Crystal  Symmetry  Case  Functional  Atomic volume [Å³/atom]  experimental value
CaSiO3  Cmcm  -  r²SCAN  9.3  CaSiO3 (P-1): volume = 13.36 Å³/atom (diffraction)
tetragonal ordered Ge0.5Sn0.5PbC  I-4m2, tetragonal  -  PBEsol  21.6  -
monoclinic Ta5Zr  P2/m, monoclinic  -  PBEsol  18.3  -
tetragonal AlRuY2  P4/mmm, tetragonal  -  r²SCAN  21.7  -
orthorhombic ordered Ga0.5Al0.5P0.5Sb0.5  Pmm2, orthorhombic  -  PET-MAD-S 1.6 (machine-learned potential)  24.5  -
cubic CuPd2In  Fm-3m, cubic  -  LDA  14.6  -
triclinic Ga2ZnSTe2Se  P1, triclinic  (100) plane strained biaxially by -0.8%  PET-MAD-S 1.6 (machine-learned potential)  26.5  -
Mg2ZnN2  C2/m  -  r2SCAN+rVV10  13.1  -
trigonal Zn2Hg4S3Se3  P3m1, trigonal  -  MACE-MPA-0 (machine-learned potential)  26.5  -
half-Heusler RhHfSb  F-43m, cubic  -  SevenNet-l3i5+D3(BJ) (machine-learned potential)  20.3  -
YGaAl2  P4/mmm  -  HSE06  19.0  -
trigonal Ti2Ta4C3  P31m, trigonal  -  TM  13.4  -